- dicalcium silicide (space group Fm3̄m): PBEsol calculated band gap Eg 0.47 eV [experiment: Ca2Si (Pnma): band gap = 0.9 eV (298 K, from conductivity slope or optical absorption edge, not stated which)]
- CsLuO₂ (space group P6₃/mmc): r²SCANh calculated band gap Eg 3.83 eV
- KNa2Au3As2 (space group R-3m): r²SCAN atomic volume 24.0 Å3/atom
- LiAgS (space group C2/m): r²SCAN+rVV10 atomic volume 17.3 Å3/atom
- Li₃Hg (space group I4₁32): r²SCAN atomic volume 18.8 Å3/atom [experiment: Li3Hg (Fm-3m): volume = 17.65 Å³/atom (diffraction)]
- YNi₂Sn (space group P6₃/mmc): r²SCAN mass per unit volume 7.67 g cm⁻³, E_compound − E_competing phases 30 meV atom⁻¹, atomisation energy per atom 4.68 eV atom⁻¹, density of states at the Fermi energy 0.55 per eV per atom
- Cr₂TiO₈ (space group C2/m): r²SCAN+U mass per unit volume 3.02 g cm⁻³, E_compound − E_competing phases 16 meV atom⁻¹
- CaMoO₃(SeO₃) (space group P2₁): r²SCAN+rVV10 mass per unit volume 4.14 g cm⁻³, E_compound − E_competing phases 84 meV atom⁻¹, atomisation energy per atom 5.17 eV atom⁻¹
- CsVOF₃ (space group P4mm): r²SCAN+rVV10 magnetic moment 0.00 μB/atom
- Cs₄Au₂(CN)Cl (space group R3m): r²SCAN+rVV10 bulk modulus B 18 GPa
- Ba₂ZnN₂ (space group I4/mmm): r²SCAN bulk modulus B 58 GPa
- Be₂Cl₃F (space group P3̄1m): r²SCAN+rVV10 formation enthalpy -2.14 eV atom⁻¹
- Ag₂Fe₄Se₂S₅ (space group C2): r²SCAN magnetic moment 0.00 μB/atom
- VF4 (space group P21/c): r²SCAN+U+rVV10 fit to orders, Monte Carlo Néel temperature TN from a fit to the energies of magnetic orderings 10 K
- 2H-LiTaS2 (space group P63/mmc): DD-r²SCANH with spin-orbit coupling calculated band gap Eg 1.20 eV
- YMnAl (space group Amm2): r²SCAN formation enthalpy -0.32 eV atom⁻¹